B2 TiCu (Pm-3m, No. 221) | PBEsol | volume per atom: 13.9 Å³/atom [expt.: TiCu (P4/mmm): volume = 14.08 Å³/atom (diffraction)]